V3Zn in Pm-3n | DFT (r2SCAN) | theoretical density 6.57 g/cc | E_coh 3.89 eV atom⁻¹ | D(EF) 1.121 per eV per atom
TeSe2 in Ama2 | hybrid DFT (HSE06) | theoretical Eg 1.76 eV
LaTiSbS₆ in P-1 | r²SCAN+rVV10 | theoretical Eg 1.14 eV
orthorhombic AgF₂ | hybrid DFT (HSE06) | theoretical Eg 2.57 eV; vs experiment: band gap = 2.2 eV (alpha-AgF2, ceramic, spectroscopic ellipsometry)
AgCuFe₂Se₄ in I-4 | hybrid DFT (HSE06) | net spin moment 0.00 μB/atom
ZrTaN3 in R3c | DFT (r2SCAN) | shear elastic modulus 80.2 GPa | Young's modulus 217 GPa
Li₂CuF₆ in P4₂/mnm | DFT (r2SCAN) | shear elastic modulus 19 GPa | Young's modulus 50 GPa
Sc₃B₄C in Cm | DFT (r2SCAN) | enthalpy of formation -0.79 eV atom⁻¹
BiRuO₃ in Cc | DFT (r2SCAN) | highest magnetic moment on any atom 0.59 Bohr magnetons | magnetic polarization J 0.19 T | magnitude of the spin polarisation P at the Fermi energy 100 % | energy of the lowest non-ferromagnetic order relative to the ferromagnetic state 5 meV per magnetic atom
AlOsO4 in P-421m | DFT (r2SCAN) | shear elastic modulus 120 GPa | Young's modulus 311 GPa
TbVO3 in Pnma | DFT (r2SCAN) | theoretical density 7.58 g/cc | energy relative to the most stable decomposition products -55 meV atom⁻¹
K₂V₂S₅ in C2/c | r²SCAN+rVV10 | enthalpy of formation -1.22 eV atom⁻¹
TaFeC in P4/mmm | r²SCAN with spin-orbit coupling in second variation | r2SCAN orbital moment on the atom with the largest magnetic moment 0.143 Bohr magnetons
LiMn₃N in Pm-3m | DFT (r2SCAN) | atomic volume 12.5 A^3/atom
CoPt₂IrTe₆ in P2/m | r²SCAN+rVV10 | atomic volume 23.4 A^3/atom
CaCoN in P4₂/mmc, double counting: fixed, bands: pbesol, kelvin: 600 | PBEsol+DMFT at 600 K with no U on the anions and a fixed double counting, paramagnetic | charge gap of the paramagnetic DMFT solution 0.0 eV | mass renormalisation factor within DMFT 2.71 | electronic specific heat coefficient γ per formula unit from dynamical mean-field theory 21.0 mJ/(mol K²) | largest long-time local moment (z component, paramagnetic DMFT) 0.86 Bohr magnetons | maximum DMFT instantaneous local moment √⟨m_z²⟩ 1.56 Bohr magnetons
Y8CoPd7Sb8 in F-43m, (210) surface, no spin | r²SCAN+rVV10 | surface energy γ 1.47 J/m²
B1 AgBr | the relaxation of a second structure type (r²SCAN) | change in DFT band gap on going to the zinc-blende structure 0.24 eV | volume difference of the zinc-blende polymorph relative to the original structure 25.8 %
Gd₂VO₅ in C2/c | r²SCAN+U | atomic volume 14.6 A^3/atom
Fe3IrCd in P4/mmm | DFT (r2SCAN) | atomic volume 14.0 A^3/atom
MgZrSe₃ in P2₁/m | r²SCAN+rVV10 | theoretical density 4.88 g/cc | energy relative to the most stable decomposition products 13 meV atom⁻¹ | E_coh 4.70 eV atom⁻¹
cryolite (Na₃AlF₆) | DFT (r2SCAN) | enthalpy of formation -3.40 eV atom⁻¹; vs experiment: formation enthalpy = -3284 kJ/mol (cryolite, 298 K)
ordered Ge₀.₄Si₀.₆Se in P-1 | r²SCAN+rVV10 | theoretical density 4.17 g/cc | energy relative to the most stable decomposition products 35 meV atom⁻¹ | E_coh 3.95 eV atom⁻¹
PbTa₂S₇ in P2₁/m | r²SCAN+rVV10 | theoretical density 6.10 g/cc | E_coh 4.98 eV atom⁻¹ | D(EF) 0.202 per eV per atom
MnCo₂Ga₄ in P4/mmm | DFT (r2SCAN) | net spin moment 0.20 μB/atom
CrV₃O₇ in P-1 | r²SCAN+U fit to orders | magnon bandwidth from energy mapping 204 meV | Curie-Weiss temperature from energy mapping 142 K | mean-field TC from exchange constants fitted to the energies of magnetic configurations 254 K
GeN in P3m1 | DFT (r2SCAN) | theoretical density 4.92 g/cc | energy relative to the most stable decomposition products 191 meV atom⁻¹ | E_coh 4.29 eV atom⁻¹
Mg2TiNbO5N in Pbca | hybrid DFT (HSE06) | theoretical Eg 3.62 eV
α-B in R-3m | hybrid DFT (HSE06) | theoretical Eg 2.10 eV; vs experiment: B (phase not stated): band gap = 1.55 eV (298 K)
Pt₃AlO₂ in R-3m | DFT (r2SCAN) (remark: the magnetic order is undecided) | highest magnetic moment on any atom 0.19 Bohr magnetons | magnetic polarization J 0.11 T | magnitude of the spin polarisation P at the Fermi energy 26 % | energy of the lowest non-ferromagnetic order relative to the ferromagnetic state 0.0 meV per magnetic atom
Na3Mn2P3 in Pmma | DFT (r2SCAN) | highest magnetic moment on any atom 3.67 Bohr magnetons | magnetic polarization J 0.00 T | energy of the lowest non-ferromagnetic order relative to the ferromagnetic state -444 meV per magnetic atom
Al₂Te₂S in P2₁/c | r²SCAN+rVV10 | atomic volume 30.3 A^3/atom